{"compound": "ErInO3", "space_group": "R3c", "method": "DFT (r2SCAN)", "shear modulus [GPa]": 65, "Young's modulus [GPa]": 171}
{"compound": "Li3MgPd2H12", "space_group": "P-4m2", "system": "spin-orbit: if heavy", "method": "DFT (r2SCAN)", "logarithmic mean energy of the phonons that couple in r2SCAN, with any correction for spin-orbit coupling [meV]": 54.1, "London penetration depth without defects in r2SCAN, with any correction for spin-orbit coupling [nm]": 69, "coherence length without defects in r2SCAN, with any correction for spin-orbit coupling [nm]": 21, "spread of the superconducting gap over the Fermi surface in r2SCAN, with any correction for spin-orbit coupling [%]": 15, "product of λ and the phonons' mean square energy in r2SCAN, with any correction for spin-orbit coupling [meV²]": 9342}
{"compound": "ZnBeF4", "space_group": "Cmcm", "method": "a learned potential, on a structure that the potential relaxed and DFT didn't", "volume by a learned potential, on a structure that it relaxed and DFT didn't [Å³ per atom]": 10.80, "formation energy by a learned potential, on a structure that it relaxed and DFT didn't [eV per atom]": -3.076, "energy above rivals by a learned potential, on a structure that it relaxed and DFT didn't [meV per atom]": 35}
{"compound": "orthorhombic W2IrB2", "space_group": "Pnnm, no. 58", "method": "r2SCAN, with independent particles", "film's extinction coefficient k at 193 nm": 2.45, "film's refractive index n at 193 nm": 2.11, "thickness for an optical density of 3 at 193 nm [nm]": 43}
{"compound": "Mg2Zn3O8H8Br4Cl2", "space_group": "P-1", "method": "r2SCAN+rVV10 with independent particles and HSE06's gap, at 589 nm", "birefringence at 589 nm, if that lies below the direct gap": 1.117}
{"compound": "hexagonal Mg6AgZn3", "space_group": "P6_3mc, no. 186", "method": "DFT (r2SCAN)", "density [g/cm³]": 3.87, "energy above competing phases [meV/atom]": 51, "cohesive energy [eV/atom]": 1.83, "states at Fermi level [per eV per atom]": 0.29}
{"compound": "orthorhombic Al2Si3C2", "space_group": "Imma, no. 74", "method": "DFT (r2SCAN)", "formation energy [eV/atom]": 0.49}
{"compound": "orthorhombic SnSb2", "space_group": "Cmmm, no. 65", "system": "(310) slab", "method": "r2SCAN+rVV10", "surface energy [J/m2]": 0.47}
{"compound": "spinel ZnGa2O4", "space_group": "Fd-3m, no. 227", "method": "DFT (r2SCAN)", "electronic permittivity by r2SCAN": 3.84, "observed": "electronic permittivity = 3.78 (single crystal, infrared ellipsometry)"}
{"compound": "RhBi3", "space_group": "Pnma", "method": "r2SCAN+D4", "volume [Å³/atom]": 27.1}
{"compound": "monoclinic TiVO4", "space_group": "Cm, no. 8", "method": "r2SCAN+U", "net magnetic moment [μB/atom]": 0.17}
{"compound": "orthorhombic BaGe2PN5", "space_group": "Pna2_1, no. 33", "method": "r2SCAN+rVV10", "volume [Å³/atom]": 13.2}